Calculated properties

## ordered Cd0.75Zn0.25Se0.75S0.25 (Pm, No. 6)
DFT (LDA) results
cell volume per atom: 25.2 Å^3/atom

## zinc blende InN
SevenNet-l3i5+D3(BJ) (machine-learned potential) results
cell volume per atom: 15.9 Å^3/atom
experimental value: InN (P63mc): volume 15.39 Å³/atom (diffraction)

## MgSnSiO5 (Amm2, No. 38)
rigid-ion Morse (force field) results
cell volume per atom: 11.4 Å^3/atom

## Al2B2P3N (Fmm2, No. 42)
DFT-PBEsol results
cell volume per atom: 13.4 Å^3/atom

## Nb5VN6 (P-6, No. 174)
SCAN results
cell volume per atom: 11.0 Å^3/atom

## MnCoPd2 (Pmmm, No. 47)
PET-OMat-S (machine-learned potential) results
cell volume per atom: 14.1 Å^3/atom

## WC-type VC
MACE-MPA-0 (machine-learned potential) results
cell volume per atom: 9.4 Å^3/atom
experimental value: VC (Fm-3m): volume 9.14 Å³/atom (diffraction)

## CsLi2AuS2 (C2/m)
PET-OMat-S (machine-learned potential) results
cell volume per atom: 32.6 Å^3/atom